Simulation summary

crystal & space group & case & functional & remark & result & measured \\
\hline
rhombohedral HfWCSi & R3m, No. 160 & at a pressure of 10 GPa & r²SCAN & doubtful: the average over energy may be far from the value at the Fermi level itself, and can even change the other way & DOS within ~0.2 eV of EF 0.254 states/eV per atom & - \\
tetragonal CrNi6Ge & P4/mmm, No. 123 & - & MACE-MPA-0 (machine-learned potential) & - & cell volume per atom 11.3 Å³ per atom & - \\
cubic NaHg & Pm-3m, No. 221 & - & PET-OMAD-S (machine-learned potential) & - & formation energy -0.23 eV per atom & NaHg (phase not stated): formation enthalpy -11.3 kcal/mol, or -0.245 eV/atom (298 K) \\
monoclinic CuSb & P2_1/m, No. 11 & at a pressure of 2 GPa & r²SCAN & - & a 3.823 Å; lattice constant b 3.925 Å; lattice parameter c 5.232 Å; D_calc 8.412 g/cm3; mean nearest-neighbour (NN) spacing 2.620 Å; shortest Sb–neighbor distance in the first coordination shell 2.711 Å & - \\
monoclinic Co3PtCu4 & P2/m, No. 10 & biaxial ε∥ = -1.6%, (001) plane & PBEsol & - & cell volume per atom 11.5 Å³ per atom & - \\
rhombohedral CuInSn2O6 & R3, No. 146 & uniaxial [11-20] strain of +2% & r²SCAN & doubtful: the average over energy may be far from the value at the Fermi level itself, and can even change the other way & DOS within ~0.2 eV of EF 0.647 states/eV per atom & - \\
rhombohedral Sr2AsI & R-3m, No. 166 & - & PBEsol & - & CBM effective mass 0.40 m_e & - \\
CBr2Se4 & Pna21 & - & DD-RSH-CAM & - & calculated min. direct gap 2.688 eV & - \\
orthorhombic Li7Cu & Cmmm, No. 65 & shear strain of +4.5% between the [010] and [100] directions & HSE06 & doubtful: it relaxed to a cell whose proportions differ from the given one's by over 8% & DOS within ~0.2 eV of EF 0.361 states/eV per atom; strain energy 1.664 meV/atom; shear stress τ 0.569 GPa & - \\
Y4AuAsSe2 & P-1 & - & PET-OMAD-S (machine-learned potential) & - & bulk modulus B 80 GPa & - \\
monoclinic C20H18 & C2, No. 5 & biaxial ε∥ = +1.2%, (001) plane & rVV10 & - & cell volume per atom 8.8 Å³ per atom & unstrained C20H18 (C2): volume 9.16 Å³/atom (130 K, diffraction) \\
orthorhombic Na3ClI2 & Imm2, No. 44 & - & evGW@r²SCAN & - & calculated min. direct gap 7.126 eV & - \\
Mn5Rh & P4/mmm & - & r²SCAN & - & D_calc 6.848 g/cm3; mean nearest-neighbour (NN) spacing 2.675 Å; a 3.128 Å; lattice parameter c 9.357 Å; mean radius of the first coordination shell around the manganese site 2.832 Å & - \\
Ag2ScAsSe4 & Imma & - & PBEsol & - & cell volume per atom 20.8 Å³ per atom & - \\
trigonal Ni2Cu4Al9 & P-3m1, No. 164 & at a pressure of 15 GPa & HSE06 & - & DOS within ~0.4 eV of EF 0.163 states/eV per atom & - \\
tetragonal TiNbMn2 & P4/mmm, No. 123 & - & MGGAC & - & DOS within ~0.2 eV of EF 0.556 states/eV per atom; spin polarisation near the Fermi level -47.22 %; max. atomic spin moment ms 0.646 μ_B & - \\